Compound & Space group & Case & Theory & Remark & Result & experiment \\
\hline
AsRuV & F$\bar{4}$3m, No. 216 & - & r²SCAN+SOC & - & cell volume per atom 15.8 Å³ per atom & - \\
Ti3AlC & Pm-3m & - & DFT-LDA & - & density of states within about 0.2 eV of the Fermi energy 0.562 states/eV per atom & - \\
Si2CN4 & Aea2 & -1% biaxial strain in the (001) plane & r2SCAN meta-GGA & - & frequency of the lowest Γ-point optical mode (negative values denote imaginary frequencies) 80.03 1/cm; mean high-frequency relative permittivity 3.344; static refractive index n(0) averaged over directions 1.829 & - \\
GeSi$_3$ & P3m1, No. 156 & - & SevenNet-l3i5 (machine-learned potential) & without LO-TO splitting & highest phonon wavenumber at q = 0 (without LO–TO splitting) 423 1/cm & Si0.75Ge0.25 (diamond-type random alloy, Fd-3m): highest zone-centre phonon = 502 cm⁻¹ (film, 300 K, Raman scattering) \\
AgAuTlBiCl6 & R3 & - & AM05 & - & cell volume per atom 29.4 Å³ per atom & - \\
Cu$_2$GeMgSe$_4$ & I$\bar{4}$2m, No. 121 & - & r2SCAN meta-GGA & - & cell parameter a 5.720 Å; cell length c 11.06 Å; crystal density 4.956 g/cm3; ⟨d$_{NN}$⟩ 2.428 Å; minimum first-shell coordination distance d$_{min}$ of Cu 2.408 Å; maximum first-shell bond length around copper 2.408 Å & - \\
Nb$_3$Ru & Pm$\bar{3}$n, No. 223 & - & optB88-vdW & - & density of states within about 0.2 eV of the Fermi energy 0.757 states/eV per atom & - \\
BaO$_4$PtRb$_2$ & I$\bar{4}$m2, No. 119 & on the lattice of K2BaPtO4 & r2SCAN meta-GGA & - & ⟨d$_{NN}$⟩ 2.221 Å; first-shell ⟨d⟩ at the Rb site 2.746 Å & - \\
AlGa$_3$NSb$_3$ & Pmm2, No. 25 & - & DFT-LDA & - & cell volume per atom 22.9 Å³ per atom & - \\
MoReS$_6$Ti & Cm, No. 8 & at 1.5 GPa & rVV10 & - & density of states within about 0.2 eV of the Fermi energy 0.204 states/eV per atom & - \\
Al$_2$NP & Cm, No. 8 & -2% uniaxial strain along [100] & HSE06 hybrid DFT & - & calculated energy band gap 0.96 eV & - \\
CoMnP$_2$Sr & I$\bar{4}$m2, No. 119 & on the lattice of SrMnIrP2 & HSE06 hybrid DFT & without LO-TO splitting & highest phonon wavenumber at q = 0 (without LO–TO splitting) 373 1/cm & - \\
Au$_2$LiNaPb$_2$Te$_4$ & P2, No. 3 & - & HSE06 hybrid DFT & doubtful: it includes the strain energy of another functional's geometry & mixing enthalpy with respect to P2/c NaAuPbTe$_2$ and P2/c LiAuPbTe$_2$ 3.152 meV per atom & - \\
Ag$_2$BiCl$_6$Tl & R3, No. 146 & +3% biaxial strain in the (0001) plane, other dimensions held & r²SCAN+SOC & - & calculated lowest direct bandgap 2.168 eV & - \\
magnesium orthovanadate & Cmce, No. 64 & - & r2SCAN meta-GGA & - & static dielectric constant ε$_0$ 9.0 & static permittivity = 9.59 (polycrystal, microwave measurement at 13.69 GHz) \\
CoPd$_7$ & I4/mmm, No. 139 & - & r2SCAN meta-GGA & - & density of states within about 0.2 eV of the Fermi energy 1.084 states/eV per atom; spin polarization near E$_F$ -46.08 %; maximum spin magnetic moment on a single atom 2.365 Bohr magnetons & - \\